Formula & Space group & Case & Method & Remark & Largest local magnetic moment (spin contribution) [Bohr magnetons] & lab value \\
\hline
Sr8Zn6SF27 & P-6, #174 & - & r2SCAN+rVV10 & - & 0.584 & - \\
NiGaO3 & - & film with its surfaces parallel to the (001) planes, t_film ≈ 9 Å, surface ∥ parent {0001}_hex, Sc replacing the outermost Ga & r²SCAN & - & 1.586 & - \\
KNaEuNbO5 & P4/nmm, #129 & ruthenium substitutional on niobium, substitution level 1/4 & HSE & - & 5.925 & - \\
Ba2NiF6 & - & film with its surfaces parallel to the (0001) planes, ≈9-Å-thick layer with the outermost Ba substituted by Pb, indices in the ordered crystal's lattice basis & HSE & - & 1.766 & - \\
Pr2O2Te(100) surface & I4/mmm, #139 & film 4.0 angstroms in thickness & r²SCAN & - & 1.885 & - \\
grattarolaite (Fe3PO7) & - & - & r²SCAN & not the ground state & 4.167 & ordered moment = 4.3 μB (rhombohedral, non-centrosymmetric, powder, for Fe) \\
KH2MnPO5 & Pmn21 & - & rSCAN & not the ground state & 4.571 & - \\
NpOS & P4/nmm, #129 & - & GGA-PBEsol & - & 2.657 & - \\
Rb2VF4 & I4/mmm, #139 & - & WC & - & 2.524 & - \\
ThCrS3 & Pnma & (100) surface, 3.5 Å film & r²SCAN & not the ground state & 3.541 & - \\
La3Cr2N6 & I4/mmm, #139 & - & r²SCAN & doubtful & 1.335 & - \\
Li3NpO4 & Fmmm & - & r²SCAN & - & 1.735 & - \\